DFT results

Zn5Ag2Ir (space group C2/m), Zn_Ir⁰ defect, 32-atom cell
functional: HSE06 hybrid DFT
DOS within ~0.4 eV of E_F: 0.251 states/eV per atom

CaBaGeS4 (space group P2_1/m), N_S defect (site 1 of 3), 1 in 16
functional: HISS
theoretical max. energy gap near E_F: 2.748 eV
theoretical energy of the lowest unoccupied state relative to the highest occupied state: 2.748 eV
total magnetic moment per cell: 1 μ_B
maximum atom-resolved spin moment: 0.663 μ_B

cesium magnesium iodide (space group P6_3/mmc)
functional: HSE06 hybrid DFT
formation energy: -1.49 eV atom⁻¹

SnIrRuTi (space group Imm2)
functional: DFT (PBEsol)
θ_D from the mean sound velocity: 378.1 K

tungsten diarsenide (space group C2/m), Ge_As defect (6-fold site), 1 in 24
functional: DFT-LDA
DOS within ~0.4 eV of E_F: 0.406 states/eV per atom

CoBaTe2O8 (space group C2/m), (100) facet, 8.5 Å film
functional: r²SCAN+rVV10
maximum atom-resolved spin moment: 1.920 μ_B

CuPdBa2P2 (space group P-6m2), (11-20) facet, 4.2 Å film
functional: DFT (PBEsol)
surface energy: 0.84 J/m2

Sc3GaO6 (space group R-3), Hf substituting for Sc, 1 in 12
functional: r2SCAN meta-GGA
remark: doubtful
energy of substitution: 2.14 eV

CuRbO2 (space group C2/c), Cs_Rb defect, 1 in 8
functional: r²SCAN+D3(BJ)-ATM
energy of substitution: 0.06 eV

Al3In3P5Sb (space group Cm)
functional: HISS
theoretical max. energy gap near E_F: 1.913 eV
theoretical energy of the lowest unoccupied state relative to the highest occupied state: 1.913 eV

KTaN2 (space group I-42d)
functional: HSE06 hybrid DFT
theoretical E_g: 3.67 eV
lab value: KTaN2 (Pbca): band gap = 2.5 eV (powder, diffuse reflectance)

CoNbP (space group P-62m), (10-10) facet, 15.6 Å film
functional: r2SCAN meta-GGA
average nearest-neighbor distance ⟨d_NN⟩: 2.329 Å
film thickness (nucleus to nucleus): 14.46 Å
closest atom–atom distance: 2.246 Å

NiRhTi2Sb2 (space group R3m), Ga_Sb defect (next to 3 Ni, 1 Rh and 6 Ti), 1 in 8
functional: r2SCAN meta-GGA
lattice constant a: 4.221 Å
unit cell dimension c: 20.83 Å
average nearest-neighbor distance at the 10-coordinate dopant site: 2.756 Å
relative change in volume per atom: -1.513 %

PtHf2S3Se3 (space group Cm), two-dimensional crystal, 2 layers
functional: HSE06+D3
theoretical E_g: 1.56 eV

ordered Sn0.75Si0.25O2 (space group C222)
functional: HSE06 hybrid DFT
remark: doubtful: it includes the strain energy of another functional's geometry
formation energy: -1.80 eV atom⁻¹

Sc5AsSe4 (space group Immm), (100) facet, 5.7 Å film
functional: DFT (PBEsol)
DOS within ~0.2 eV of E_F: 0.469 states/eV per atom